First-principles data

YAuZn₁₁ [C2/m, no. 12] / r²SCAN / density: 8.28 g/cm³ / energy above competing phases: 21 meV/atom / cohesive energy: 2.06 eV/atom / states at Fermi level: 0.25 per eV per atom
tetragonal GeO₂, temperature: 300 / PBEsol / lattice thermal conductivity along c at 300 K by the Boltzmann equation in PBEsol: 55.30 W/(m K) [lab value: GeO2 (P42/mnm): thermal conductivity 52.9 W/(m K) (film, 1100 nm, along c, 300 K, time-domain thermoreflectance)]
Zn₃BeTe₄(001) slab [I-42m, no. 121] / r²SCAN+rVV10 / surface energy: 0.65 J/m²
MgIrIn5 [P4/mmm], (201) surface / r²SCAN / surface energy: 0.62 J/m²